ordered Al₀.₂₅In₀.₅Ga₀.₂₅Se, 2D sheet | AM05 (remark: doubtful) | ionization energy 5.91 eV
ordered Zn₀.₅Hg₀.₅S₀.₅Te₀.₅(11-20) surface [#160], 4.3 Å thick | DFT (PBE) | ionization energy 5.55 eV
GeSe, sheet | LDA+SOC | ionization energy 4.77 eV
Mg3ZnO4 [C2/m], (010) surface, 7.5 Å film | DFT (PBEsol) | ionization energy 4.64 eV
cubic aluminium antimonide(110) surface, 8.8 Å thick | DFT (r2SCAN) | ionization energy 5.12 eV; vs experiment: ionisation energy = 5.22 eV (single crystal, (110) face, 2e+17 carriers per cm³, 300 K, p-type, photoemission threshold)
tetradymite-type Bi₂Se₂Te, 2D sheet, number of layers: 3 | r²SCAN+D3(BJ) | ionization energy 5.79 eV
NaLaTe₂(10-10) surface [#166], 6.6 Å thick | DFT (r2SCAN) | ionization energy 4.53 eV
orthorhombic lanthanum lutetium oxide(100) surface, 12.0 Å thick | DFT (PBE) | ionization energy 5.31 eV
Ga5As2Sb3 [Imm2], (100) surface, 6.3 Å film | HSEsol | ionization energy 5.18 eV
HfSnS4 [Imma], (110) surface, 10.3 Å film | optB88-vdW | ionization energy 6.41 eV
GeSb₂Se₂Te₂, 2D sheet | HSE06@PBE (remark: doubtful) | ionization energy 6.09 eV
ordered Ga₀.₅Al₀.₅P(11-20) surface [#156], 3.8 Å thick | DFT (PBEsol) | ionization energy 5.90 eV
orthorhombic diantimony triselenide [#62], 2D sheet, number of layers: 2 | DFT (LDA) | ionization energy 5.05 eV; vs experiment: Sb2Se3 (orthorhombic, Pbnm setting, Pnma): ionisation energy = 5.13 eV ((100) face, XPS valence band edge and secondary electron cut-off)
AgBiCl₄, 2D sheet | LAK | ionization energy 6.50 eV
ordered Ga₀.₇₅Al₀.₂₅P₀.₂₅As₀.₇₅(010) surface [#8], 7.9 Å thick | HSE06@PBE | ionization energy 5.55 eV
HfTiO4 [P21212], (010) surface, 10.1 Å film | TPSS | ionization energy 6.75 eV